Computed values

crystal & symmetry & system & theory & remark & result & expt. \\
\hline
K5AuBi2 & No. 166 & cesium at the potassium position (next to 6 Bi and 8 K), 1 in 20 & r2SCANh & - & calculated widest gap near the Fermi level 1.131 eV; calculated gap between filled and empty levels 1.131 eV & - \\
BeCu2SnSe4 & No. 82 & gallium at the tin position, 1 in 4 & hybrid DFT (HSE06) & - & calculated widest gap near the Fermi level 1.225 eV; calculated gap between filled and empty levels 0.000 eV & - \\
cubic BAs & - & - & DFT (LDA) & - & calculated widest gap near the Fermi level 1.137 eV; calculated gap between filled and empty levels 1.137 eV & band gap = 1.82 eV (cubic (zinc blende), single crystal, 300 K, UV-visible absorption) \\
ordered GeS0.5Se0.5 & No. 156 & - & DFT (PBEsol) & - & calculated widest gap near the Fermi level 0.273 eV; calculated gap between filled and empty levels 0.273 eV & GeS0.5Se0.5 (alloy, Pnma): band gap = 1.38 eV (polarised absorption and photoreflectance) \\
CdHgZn2Se4 & P-42m & neutral Cd interstitial, 32-atom cell & hybrid DFT (HSE06) & - & calculated widest gap near the Fermi level 1.042 eV; calculated gap between filled and empty levels 1.042 eV & - \\
In14Ga2GeP15 & No. 1 & - & hybrid DFT (HSE06) & - & calculated widest gap near the Fermi level 0.876 eV; calculated gap between filled and empty levels 0.000 eV & - \\
Mg3Cd3Zn2S8 & No. 81 & - & AM05 & - & calculated widest gap near the Fermi level 2.102 eV; calculated gap between filled and empty levels 2.102 eV & - \\
Ca3BPO3 & No. 194 & neutral phosphorus self-interstitial, 48-atom cell & PBE0-1/3 & doubtful & calculated widest gap near the Fermi level 2.272 eV & - \\
cubic spinel CdIn2O4 & - & antimony at the indium position, 1 in 8 & DD-r2SCANH & - & calculated widest gap near the Fermi level 1.729 eV; calculated gap between filled and empty levels 1.389 eV & - \\
CuFeCl3Br & No. 1 & neutral chlorine vacancy (site 3 of 3), 24-atom cell & HSEsol & doubtful & calculated widest gap near the Fermi level 1.293 eV & - \\
Ba6S5Te & No. 12 & - & HSEsol & - & calculated widest gap near the Fermi level 2.713 eV; calculated gap between filled and empty levels 2.713 eV & - \\
Cd6S5Se & No. 1 & phosphorus at the sulfur position (site 5 of 5), 1 in 10 & DFT (PBEsol) & - & calculated widest gap near the Fermi level 0.785 eV; calculated gap between filled and empty levels 0.000 eV & - \\